Simulation summary

compound; symmetry; system; expt.; method; remark; result
ordered AgTa0.5Nb0.5O3; R3; (11-20) in-plane biaxial strain of +2.4%; -; r2SCAN; -; "strain energy 9.722 meV atom⁻¹; average in-plane stress (σ_xx + σ_yy)/2 (tensile > 0) 5.163 GPa"
C15 Pd2Ca; Fd-3m; under 3 GPa; -; r2SCAN; -; DOS near E_F (about ±0.2 eV) 0.503 states/eV per atom
Mn2YbSb2; P-3m1; -; volume = 26.35 Å³/atom (diffraction); PET-OMat-S (machine-learned potential); -; mean atomic volume 23.7 Å^3/atom
CoLiOSe; R3m; under 4.5 GPa; -; PBE+U; doubtful; m_h* (harmonic average over directions) 3.098 m_0
Cu2ThGe2; P4/nmm; -; -; PBEsol; -; mean atomic volume 17.1 Å^3/atom
B2 cobalt monoaluminide; Pm-3m; -; a = 2.86 Å (CsCl type), density = 6.1 g/cm³; PBEsol; -; "unit-cell parameter a 2.830 angstrom; mass density 6.296 g/cm³; mean NN distance 2.451 angstrom"
Sr2GeVO6; P-3m1; -; -; PBEsol; -; "mass density 5.229 g/cm³; mean NN distance 2.075 angstrom; unit-cell parameter a 5.471 angstrom; lattice parameter c 4.837 angstrom; average distance from the V site to its 6 nearest neighbors 1.933 angstrom"
SnTi3O4; Imm2; -; -; PBEsol; -; "unit-cell parameter a 2.803 angstrom; cell length b 12.38 angstrom; lattice parameter c 5.215 angstrom; mass density 5.986 g/cm³; mean NN distance 2.103 angstrom"
PbSnZnCl6; P312; lattice fixed to that of CdSnPbCl6; -; PBE; -; calculated VBM–CBM gap 1.62 eV
NbZrPb2O6; R3m; -; -; PBE; -; DOS near E_F (about ±0.2 eV) 0.379 states/eV per atom
CoZrSb; F-43m; lattice fixed to that of ZrCoBi; -; LDA; -; lowest optical-branch frequency at the BZ center (negative for an imaginary mode) 192.6 cm^-1
ScGaO3; R32; -1.2% biaxial strain in the (0001) plane; -; PBE; -; calculated smallest direct gap 3.996 eV
NiCo2RuSi8; P2/m; -; -; WC; doubtful: it includes the strain energy of another functional's geometry; formation energy -0.45 eV per atom
Ge3P4; P31c; -; -; LDA; doubtful: it includes the strain energy of another functional's geometry; formation energy 0.16 eV per atom
In2Mn6CN; P4/mmm; (001) in-plane biaxial strain of -1.5%; -; PBEsol; -; "unit-cell parameter a 3.782 angstrom; lattice parameter c 7.751 angstrom; mass density 8.767 g/cm³; mean NN distance 2.052 angstrom; shortest bond length from C to its first coordination sphere 1.891 angstrom; longest C bond length in the first coordination shell 1.965 angstrom"
InCdScO4; R3m; (0001) in-plane biaxial strain of +1.6%; -; AM05; -; mean atomic volume 14.1 Å^3/atom
ordered Cd0.125Zn0.875Te; R3m; (0001) in-plane biaxial strain of +2%; -; r2SCAN; -; m_h* (harmonic average over directions) 0.289 m_0
2H-carborundum; -; uniaxial [11-20] strain of -0.75%; unstrained SiC (phase not stated): electron mass = 0.6 m_e (mean value); WC; -; electron band mass 0.35 m_0
δ-AuSn; P63/mmc; -; -; PBE; -; "basal-plane resistivity scaling figure of merit (ρ_0λ) 10.75 10⁻¹⁶ Ω m²; product of resistivity and electron mean free path along the c direction 12.66 10⁻¹⁶ Ω m²"
FeCrO3; R-3; uniaxial [0001] strain of -2.4%; -; PBE; -; magnetic moment 0.40 μ_B/atom
Nb2TaC3; P-6m2; -; -; PET-OMAD-S (machine-learned potential); -; K_0 264 GPa
indium gallium zinc oxide (InGaZnO4); R3m; -; InGaZnO4 (R-3m): electron mass = 0.2 m_e (Seebeck coefficient against carrier density); r²SCAN+rVV10; -; electron band mass 0.22 m_0
NaLaTi2O6; I-42m; at 4 GPa; -; optB88-vdW; -; calculated smallest direct gap 2.158 eV
zinc-blende ZnSe; F-43m; +1% biaxial strain in the (111) plane; -; PBE; -; lowest optical-branch frequency at the BZ center (negative for an imaginary mode) 188.7 cm^-1
Fe3Co2Mn; P-3m1; +1% biaxial strain in the (0001) plane; -; MEAM (force field); -; "strain energy 2.983 meV atom⁻¹; average in-plane stress (σ_xx + σ_yy)/2 (tensile > 0) 4.027 GPa"
PbInO2; P4/mmm; -; -; PBEsol; -; formation energy -0.87 eV per atom
Zr3SiO8; P4/mmm; under 4.5 GPa; -; LDA; -; "unit-cell parameter a 3.445 angstrom; lattice parameter c 9.817 angstrom; mass density 6.124 g/cm³; mean NN distance 2.100 angstrom; average distance from the Si site to its 8 nearest neighbors 2.055 angstrom"
bismuth scandium oxide (BiScO3); R3c; -; BiScO3 (C2): volume = 13.73 Å³/atom (diffraction); PBE; -; mean atomic volume 14.1 Å^3/atom
sodium rhenate(VII) (NaReO4); I4_1/a; lattice fixed to that of AgReO4; -; PBEsol0; -; calculated VBM–CBM gap 5.98 eV
ordered MoS0.75Se0.75Te0.5; P3m1; -; -; rev-vdW-DF2; doubtful; lattice parameter c 26.11 angstrom
RuNiSi4; R-3m; -; -; PBEsol; -; "unit-cell parameter a 3.866 angstrom; lattice parameter c 19.43 angstrom; mass density 5.392 g/cm³; mean NN distance 2.355 angstrom; shortest bond length from Ni to its first coordination sphere 2.329 angstrom; longest Ni bond length in the first coordination shell 2.367 angstrom"
Ba2SnPbO6; Fm-3m; -; -; MACE-MPA-0+D3(BJ) (machine-learned potential); -; K_0 129 GPa